Formula	Space group	System	experiment	Method	Remark	Volume [Å³/atom]
orthorhombic Mg₃ZnS₂Te₂	Pmm2, orthorhombic	-	-	DFT-r2SCAN	-	26.8
orthorhombic bismuth niobium oxide (BiNbO₄)	Cmc2₁, orthorhombic	-	BiNbO4 (P-1): volume 13.55 Å³/atom (diffraction)	DFT-r2SCAN	-	13.9
trigonal Hg₅ZnSeSTe₄	P3m1, trigonal	1:1 superlattice	-	SevenNet-0 (machine-learned potential)	-	33.0
Nb6GeSb	Pm-3	1 + 1 superlattice	-	MS-B86bl	-	17.6
tetragonal Al₂S₂Te	I4₁md, tetragonal	-	-	DFT-HSE06	doubtful: two programs disagree under PBEsol	25.7
hexagonal intermetallic Cu₂SnBi	P6̄m2, hexagonal	-	-	DFT-r2SCAN	-	20.1
trigonal Ga₂SbAs	P3m1, trigonal	3:3 superlattice	-	SevenNet-l3i5 (machine-learned potential)	-	26.5
tetragonal strontium gold phosphide (SrAuP)	I4̄m2, tetragonal	-	-	SevenNet-l3i5 (machine-learned potential)	-	24.0
monoclinic cobalt palladium silicide (CoPdSi₂)	P2₁, monoclinic	-	-	DFT-PBEsol	-	12.2
orthorhombic intermetallic Co₂Pt	Pnma, orthorhombic	-	-	SevenNet-0 (machine-learned potential)	-	12.7
tetragonal intermetallic Pd₂AlGa	P4/mmm, tetragonal	2:2 superlattice	-	DFT-PBEsol	-	14.2
V3Cr3Sn2	R-3	2 + 2 superlattice	-	SevenNet-0 (machine-learned potential)	-	14.3
orthorhombic tungsten manganese oxide (WMnO₄)	Cmcm, orthorhombic	-	WMnO4 (P2/c): volume 11.53 Å³/atom (diffraction)	MACE-MPA-0 (machine-learned potential)	not the ground state	15.8
trigonal magnesium zinc oxide (MgZnO₂)	P3m1, trigonal	3:3 superlattice	-	DFT (LDA)	-	11.6
tetragonal intermetallic Ti₃MoCu₂	P4/mmm, tetragonal	-	-	DFT-r2SCAN	-	14.8
orthorhombic ZrI₂Cl	Ama2, orthorhombic	-	-	rev-vdW-DF2	-	34.7